Simulation summary

When Ba2Mn2Sb2O [P63/mmc] is calculated with HSE, the computed band gap is 1.33 eV. Experimentally, it has a band gap of 0.61 eV (single crystal, transport gap).
When PbBi2Se4 [R-3m] is calculated with strained cells' levels (r²SCAN, without spin-orbit coupling), the electrons' deformation potential is 3.8 eV.
We ran r²SCAN on CaPd4Si3 [P4/mmm] and found that its root-mean-square Fermi velocity is 5.52 10⁵ m/s, its plasma frequency along a is 5.42 eV, its plasma frequency along b is 5.42 eV and its plasma frequency along c is 3.79 eV.
When Ta3Pd2 [R-3m] is calculated with r²SCAN+rVV10, the net magnetic moment is 0.00 μB/atom.
We ran r²SCANh on Cu₂BeGeTe₄ [I-4] and found that its volume is 25.5 Å³/atom.
When Sc₃SeS₂(103) surface [Immm] is calculated with r²SCAN, the surface energy is 0.53 J/m2.
When MoSe2 [R3m] is calculated with strained cells' stresses (r²SCAN+rVV10), the longitudinal modulus, as AMSET was given it is 95 GPa.
We ran r²SCAN on Mg5(PO4)3F [P63/m] and found that its net magnetic moment is 0.00 μB/atom.